First-principles data

SevenNet-l3i5 (machine-learned potential) predicts that tetragonal HfNb3O8 [P-42m] has a cell volume per atom of 11.1 Å³ per atom. Experimentally, Sc2O3 (Ia-3) has a volume of 11.96 Å³/atom (diffraction). GGA-PBEsol predicts that B-type scandia [C2/m] has a cell volume per atom of 10.9 Å³ per atom. Measurements on Sb (R-3m) find a volume of 29.96 Å³/atom (4 K, diffraction). GGA-PBE gives Sb [Im-3m] a cell volume per atom of 27.1 Å³ per atom. Experiment gives unstrained NaS (R-3m) a volume of 26.23 Å³/atom (diffraction). r²SCAN predicts that β-sodium disulfide (+2% isotropic strain within the (0001) plane) has a cell volume per atom of 22.4 Å³ per atom.